DFT results

[GGA-PBEsol] monoclinic Cr₃WMo₂N₆ (Cm), -2% axial strain in the [010] direction: density of states N(E) averaged over approximately E_F ± 0.4 eV = 0.639 states/eV per atom, E_strained − E_unstrained = 6.239 meV/atom, uniaxial stress σ (positive in tension) = -11.13 GPa
[MACE-MPA-0 (machine-learned potential)] AlBiFe2O6 (R3): average volume per atom = 11.5 Å³/atom
[revTPSS] orthorhombic TiSnSi₂O₈ (Immm) (remark: doubtful: it includes the strain energy of another functional's geometry): formation energy per atom = -2.46 eV per atom
[LDA] cubic AuAl (Pm3̄m): average volume per atom = 15.6 Å³/atom
[GGA-PBE] rutile HfO₂ (P4₂/mnm) (remark: without LO-TO splitting): maximum zone-center phonon frequency (no LO-TO splitting) = 778 cm⁻¹; vs experimental value: HfO2 (monoclinic, P21/c): highest zone-centre phonon = 774 cm⁻¹ (highest Raman-active mode, Raman spectroscopy)
[HSE06@PBE] trigonal ZrSiC₂ (P3m1): theoretical bandgap = 0.97 eV
[GGA-PBEsol] Ti4Co7Ge6 (Im-3m): average volume per atom = 12.7 Å³/atom
[PET-MAD-S 1.6 (machine-learned potential)] orthorhombic InGaTlSb₃ (Imm2): Voigt–Reuss–Hill shear modulus = 20.82 GPa, E_VRH = 53.83 GPa, isotropic Poisson ratio (VRH) = 0.293, polycrystalline longitudinal elastic wave velocity v_l = 3.387 km s⁻¹, transverse acoustic velocity v_T in polycrystalline form = 1.833 km s⁻¹, θ_D from the mean sound velocity = 188.6 K
[MACE-MPA-0 (machine-learned potential)] rhombohedral HfZr₄CN₄ (R3̄m): Voigt–Reuss–Hill shear modulus = 148.2 GPa, E_VRH = 374.1 GPa, single-crystal elastic constant C11 = 453.0 GPa, single-crystal elastic constant C12 = 159.5 GPa, single-crystal elastic constant C13 = 175.3 GPa, single-crystal elastic constant C33 = 431.9 GPa
[GGA-PBEsol] tetragonal Mn₃NiC (P4/mmm), constrained to the Mn₃NiN lattice (remark: doubtful): average distance from each atom to its closest neighbor = 2.004 angstrom, ⟨d_NN⟩ (C site, 6-fold coordination) = 1.853 angstrom
[SevenNet-0 (machine-learned potential)] monoclinic Co₂Ni₂GeSi₃ (Pm), +3% isotropic strain within the (001) plane: E_strained − E_unstrained = 12.45 meV/atom, mean in-plane stress σ_∥ (positive = tensile) = 5.173 GPa
[AM05] hexagonal AlCu (P6̄m2), -2% axial strain in the [11̄00] direction: average volume per atom = 13.1 Å³/atom; vs experimental value: unstrained AlCu (C2/m): volume = 14.03 Å³/atom (diffraction)
[r2SCAN+D3(BJ)] monoclinic BPO₄ (P2₁), under 15 GPa (remark: doubtful: it includes the strain energy of another functional's geometry): enthalpy relative to the P3121 phase = 80.88 meV/atom
[r²SCAN] trigonal InGe₂SbTe₅ (P3m1): theoretical bandgap = 0.22 eV
[GFN1-xTB (tight binding)] monoclinic SnGe₇ (Cm), +1% isotropic strain within the (001) plane: E_strained − E_unstrained = 1.729 meV/atom, mean in-plane stress σ_∥ (positive = tensile) = 1.064 GPa
[LDA] tetragonal Sr₂AlNbO₆ (P4/mmm), biaxially strained by +1.6% in the (001) plane, cell otherwise fixed: average distance from each atom to its closest neighbor = 2.074 angstrom, minimum first-shell coordination distance d_min of Nb = 1.940 angstrom, longest Nb–neighbour distance in the first coordination sphere = 1.976 angstrom
[r²SCAN] orthorhombic TiTaNbRu₃ (Amm2): length of lattice vector a = 3.063 angstrom, unit-cell parameter b = 4.421 angstrom, cell parameter along the c axis = 13.59 angstrom, density = 11.28 g/cm^3, average distance from each atom to its closest neighbor = 2.654 angstrom, minimum first-shell coordination distance d_min of Ti = 2.613 angstrom
[MS2] delta-HfN: density of states N(E) averaged over approximately E_F ± 0.2 eV = 0.299 states/eV per atom, Fermi velocity averaged over the Fermi surface = 11.05 10⁵ m/s
[GFN1-xTB (tight binding)] C, sheet, -1.2% biaxial strain in its plane (remark: without LO-TO splitting): maximum zone-center phonon frequency (no LO-TO splitting) = 1581 cm⁻¹
[GGA-PBEsol] tetragonal NaAlTe₂ (I4/mcm): length of lattice vector a = 8.120 angstrom, cell parameter along the c axis = 6.778 angstrom, density = 4.535 g/cm^3, average distance from each atom to its closest neighbor = 2.833 angstrom, minimum first-shell coordination distance d_min of Te = 2.648 angstrom, longest Te–neighbour distance in the first coordination sphere = 2.648 angstrom; vs experimental value: a = 8.31 Å
[r2SCAN+D3(BJ)] cubic LiCuS (F4̄3m), under 12 GPa (remark: without LO-TO splitting): maximum zone-center phonon frequency (no LO-TO splitting) = 475 cm⁻¹
[PBE+U] Gd2Pd2Cd (P4/mbm): maximum local spin moment = 6.980 μB
[PBE+U] rutile-type VF₂, biaxially strained by +1% in the (001) plane, cell otherwise fixed: m_h* (harmonic average over directions) = 3.127 m_0, maximum local spin moment = 2.796 μB, E_strained − E_unstrained = 1.546 meV/atom, mean in-plane stress σ_∥ (positive = tensile) = 1.828 GPa
[r²SCAN] monoclinic NbVO₅ (Cm), biaxially strained by -3.6% in the (001) plane, cell otherwise fixed: electron band mass = 1.66 m_0